Calculated properties

GeS [Cmcm] was studied in DFT-LDA, where its calculated bandgap energy equals 0.34 eV. When GeS (Pnma) is measured, the band gap is 1.59 eV (single crystal, room-temperature absorption).
tetragonal HfGeZrTiO8 [I-4, No. 82] (under biaxial strain of +1.6% in the (001) plane) was studied in r2SCAN meta-GGA, where its calculated bandgap energy equals 3.53 eV.
Within optB86b-vdW, monoclinic intermetallic BaScGa8 [C2/m, No. 12] is found to have a calculated bandgap energy of 0.00 eV.
wurtzite gallium nitride (+2% [1-100] uniaxial strain) was studied in DFT (PBEsol), where its calculated bandgap energy equals 1.78 eV. In experiments on unstrained GaN (wurtzite, P63mc), the band gap is 3.4 eV (at Γ).